We ran HSE06 hybrid DFT on rock-salt cadmium(II) sulfide [Fm-3m, #225] and found that its calculated minimum direct band gap is 2.77 eV. In experiments on CdS (hexagonal, P63mc), the band gap is 2.42 eV. We ran r2SCAN meta-GGA on the (11-20) surface of HfSnO3 [R3m, #160] and found that its γ_surf is 0.97 J m⁻². We ran DFT (PBEsol) on Sc7O2N5 [C2/m, #12] and found that its mean atomic volume is 11.0 Å3/atom. When Pb8S11 [C2, #5] is calculated with optB86b-vdW, the mean atomic volume is 26.0 Å3/atom. When ZnSnAs2 (zinc tin diarsenide) [P-42c, #112] is calculated with r²SCAN+rVV10, the mean atomic volume is 24.9 Å3/atom. As measured, ZnSnAs2 (I-42d) has a volume of 25.04 Å³/atom (diffraction). We ran r²SCAN+rVV10 on the (110) surface of TlSbSeS [P-1, #2] and found that its γ_surf is 0.31 J m⁻². When CaLa2Th(BO3)4 [P-1] is calculated with r2SCAN meta-GGA, the shear modulus of elasticity is 49 GPa and the Young's modulus E is 128 GPa. We ran r²SCAN+rVV10 on KSrTiTaO6 [P4mm, #99] and found that its mean atomic volume is 12.3 Å3/atom. When MgCoB4 [P6/mmm, #191] is calculated with r2SCAN meta-GGA, the shear modulus of elasticity is 115 GPa and the Young's modulus E is 284 GPa. We ran Boltzmann equation in r²SCAN on RuTe2 (ruthenium ditelluride) [P-31m, #162] (temperature: 300) and found that its orientationally averaged κ_lat at room temperature from r2SCAN is 8.8 W/m·K, its 300 K lattice thermal conductivity (LTC) in the lowest-κ direction from r2SCAN Boltzmann transport calculations is 8.02 W/m·K, its max-to-min anisotropy ratio of the phonon thermal conductivity at room temperature from r²SCAN BTE calculations is 1.30, its r2SCAN BTE mode-averaged phonon linewidth normalized by frequency at room temperature is 0.42 % and its Wigner coherence term as a fraction of the total lattice thermal conductivity at room temperature (r2SCAN, Boltzmann transport) is 1.41 %. When ScMgGaAl5 [P4/mmm, #123] is calculated with DFT (PBEsol), the mean atomic volume is 17.0 Å3/atom. We ran perturbation theory (r²SCAN) on CuZn2Au3Si2Te8 [P-4, #81] and found that its clamped-ion permittivity ε∞ used for AMSET transport calculations is 13.3.